Simulation summary

Nb2Pd (I4/mcm), -0.8% biaxial strain in the (001) plane | optB86b-vdW | V/N: 17.1 Å³/atom
tetragonal AgZn2BO4 (I-42m) | DFT-PBEsol | V/N: 10.3 Å³/atom
hexagonal lutetium copper silicide (LuCuSi) (P63mc) | PET-MAD-S 1.6 (machine-learned potential) (remark: doubtful) | V/N: 17.4 Å³/atom; vs experiment: LuCuSi (P63/mmc): volume = 17.33 Å³/atom (diffraction)
Pt2AgCu3 (P4/mmm) | DFT-HSE06 | V/N: 14.0 Å³/atom
tetragonal ordered KMg0.5Cd0.5Sb (P-4m2) | WC | V/N: 30.9 Å³/atom
rhombohedral cadmium hafnium nitride (CdHfN2) (R-3m) | PET-OMat-S (machine-learned potential) | V/N: 15.2 Å³/atom
monoclinic TaWRu4Ir2 intermetallic (C2/m) | DFT (LDA) | V/N: 14.0 Å³/atom
orthorhombic ordered Mg0.4Cd0.6S0.8Se0.2 (Imm2) | PET-OMAD-S (machine-learned potential) | V/N: 24.5 Å³/atom
BaPtIn3 (I4mm) | r2SCAN+D3(BJ) | V/N: 26.6 Å³/atom
monoclinic yttrium indium iodide (YInI4) (C2/m) | rVV10 | V/N: 42.6 Å³/atom
orthorhombic Ag2HgSiTe4 (Pmn21) | DFT-PBEsol | V/N: 30.5 Å³/atom
tetragonal cesium gallium bromide (Cs4GaBr5) (I4) | PET-OMat-S (machine-learned potential) | V/N: 47.3 Å³/atom